DFT results

| Crystal | Space group | Case | Method | Result | experiment |
|---|---|---|---|---|---|
| LaAl$_{2}$Ge$_{2}$ | P$\bar{3}$m1 | - | GGA-PBEsol | lattice constant a 4.280 Å; lattice constant c 6.935 Å; density 5.104 g/cm³; mean distance to the nearest neighbour 2.661 Å | a = 4.297, c = 7.013 Å (diffraction) |
| CuAu-type In$_{0.5}$Ga$_{0.5}$P | - | +2% (001) biaxial strain | GGA-PBEsol | lattice constant a 4.071 Å; lattice constant c 5.574 Å; density 4.430 g/cm³; mean distance to the nearest neighbour 2.435 Å; shortest distance from In to its first shell of neighbours 2.536 Å; longest distance from In to its first shell of neighbours 2.536 Å | - |
| halite (NaCl) | - | external pressure of 8 GPa | GGA-PBEsol | lattice constant a 5.248 Å; density 2.686 g/cm³; mean distance to the nearest neighbour 2.624 Å; shortest distance from Na to its first shell of neighbours 2.624 Å; longest distance from Na to its first shell of neighbours 2.624 Å; change in volume -17.22 % | NaCl (Fm-3m) at ambient pressure: a = 5.64 Å (298 K); NaCl (rock salt, Fm-3m) at ambient pressure: density 2.2 g/cm³ (290 K) |
| NaCl-type NaI | - | - | GGA-PBEsol | lattice constant a 6.408 Å; density 3.783 g/cm³; mean distance to the nearest neighbour 3.204 Å; mean distance from I to its 6 nearest neighbours 3.204 Å | a = 6.46 Å (rock-salt (B1), 298 K), density 3.665 g/cm³ (NaCl type) |
| cubic BAs | F-43m | - | GGA-PBEsol | lattice constant a 4.778 Å; density 5.222 g/cm³; mean distance to the nearest neighbour 2.069 Å | a = 4.777 Å (cubic, 298 K), density 5.22 g/cm³ (zincblende, 300 K) |
| ordered AlAs$_{0.5}$Sb$_{0.5}$ | P$\bar{4}$m2 | -2.4% strain applied along the [001] axis | GGA-PBEsol | lattice constant a 4.224 Å; lattice constant c 5.784 Å; density 4.033 g/cm³; mean distance to the nearest neighbour 2.529 Å; shortest distance from As to its first shell of neighbours 2.497 Å; longest distance from As to its first shell of neighbours 2.497 Å | - |
| Ga$_{2}$AlP$_{2}$As | P3m1 | - | GGA-PBEsol | lattice constant a 3.900 Å; lattice constant c 9.560 Å; density 4.000 g/cm³; mean distance to the nearest neighbour 2.371 Å | - |
| ordered Ge$_{0.75}$Si$_{0.25}$ | P3m1 | -3% (0001) biaxial strain | r²SCAN | lattice constant a 3.830 Å; lattice constant c 6.578 Å; density 4.888 g/cm³; mean distance to the nearest neighbour 2.374 Å; shortest distance from Ge to its first shell of neighbours 2.361 Å; longest distance from Ge to its first shell of neighbours 2.452 Å | - |
| rock-salt SnAs | Fm-3m | - | GGA-PBEsol | lattice constant a 5.712 Å; density 6.901 g/cm³; mean distance to the nearest neighbour 2.856 Å; shortest distance from Sn to its first shell of neighbours 2.856 Å; longest distance from Sn to its first shell of neighbours 2.856 Å | a = 5.72 Å (rock-salt) |
| geikielite (MgTiO$_{3}$) | R$\bar{3}$ | external pressure of 5 GPa | GGA-PBEsol | lattice constant a 5.013 Å; lattice constant c 13.68 Å; density 4.021 g/cm³; mean distance to the nearest neighbour 1.890 Å; shortest distance from Ti to its first shell of neighbours 1.857 Å; longest distance from Ti to its first shell of neighbours 2.078 Å | MgTiO3 (R-3) at ambient pressure: density 3.91 g/cm³ (298 K); MgTiO3 (geikielite, ilmenite type, R-3) at ambient pressure: a = 5.054, c = 13.898 Å (299 K, X-ray diffraction) |
| ZnO | F$\bar{4}$3m | +3% (111) biaxial strain | GGA-PBEsol | lattice constant a 4.612 Å; density 5.520 g/cm³; mean distance to the nearest neighbour 1.988 Å; shortest distance from O to its first shell of neighbours 1.988 Å; longest distance from O to its first shell of neighbours 2.002 Å; strain normal to the (111) plane -2.562 % | unstrained ZnO (zinc-blende, F-43m): a = 4.47 Å; unstrained ZnO (zincite, P63mc): density 5.68 g/cm³ (specific gravity) |
| Li | Fm$\bar{3}$m | - | GGA-PBEsol | lattice constant a 4.310 Å; density 0.576 g/cm³; mean distance to the nearest neighbour 3.047 Å; mean distance from Li to its 12 nearest neighbours 3.047 Å | a = 4.388 Å (γ, fcc, cold-worked, below -201 C), density 0.5445 g/cm³ (ccp, 78 K) |
| face-centered cubic Ir | - | - | GGA-PBEsol | lattice constant a 3.830 Å; density 22.72 g/cm³; mean distance to the nearest neighbour 2.708 Å; shortest distance from Ir to its first shell of neighbours 2.708 Å; longest distance from Ir to its first shell of neighbours 2.708 Å | a = 3.839 Å (293 K), density 22420 kg/m³ (fcc, 290 K) |
| InBPSb | R3m | +1.5% (0001) biaxial strain | GGA-PBEsol | lattice constant a 3.957 Å; lattice constant c 19.46 Å; density 5.253 g/cm³; mean distance to the nearest neighbour 2.199 Å; shortest distance from P to its first shell of neighbours 1.951 Å; longest distance from P to its first shell of neighbours 1.951 Å | - |
| fluorite-type PtGa$_{2}$ | Fm$\bar{3}$m | external pressure of 4 GPa | GGA-PBEsol | lattice constant a 5.867 Å; density 11.00 g/cm³; mean distance to the nearest neighbour 2.540 Å; shortest distance from Ga to its first shell of neighbours 2.540 Å; longest distance from Ga to its first shell of neighbours 2.540 Å; change in volume -2.774 % | PtGa2 (cubic, Fm-3m) at ambient pressure: a = 5.923 Å |
| Cu$_{2}$Al$_{3}$ | P$\bar{3}$m1 | -2% (0001) biaxial strain | GGA-PBEsol | lattice constant a 4.016 Å; lattice constant c 5.029 Å; density 4.918 g/cm³; mean distance to the nearest neighbour 2.456 Å; shortest distance from Al to its first shell of neighbours 2.454 Å; longest distance from Al to its first shell of neighbours 2.914 Å | unstrained Cu2Al3 (P-3m1): a = 4.106, c = 5.094 Å (powder) |